{"formula": "Sr2ZnCd3Al2Si2", "sg": "C2", "xc": "HISS", "volume [Å³ per atom]": 22.3}
{"formula": "Ga2Al2PSb3", "sg": "Cm", "xc": "r²SCAN", "mean electron mass [electron masses]": 0.13}
{"formula": "Y4Zr", "sg": "I4/m", "xc": "HSE", "density of states within about 0.2 eV of the Fermi level [states/eV per atom]": 1.028}
{"formula": "NaBiTi2O6", "sg": "C2/m", "xc": "HSE", "calculated band gap [eV]": 4.11, "expt.": "Bi0.5Na0.5TiO3 (rhombohedral perovskite, R3c): band gap 3.3 eV"}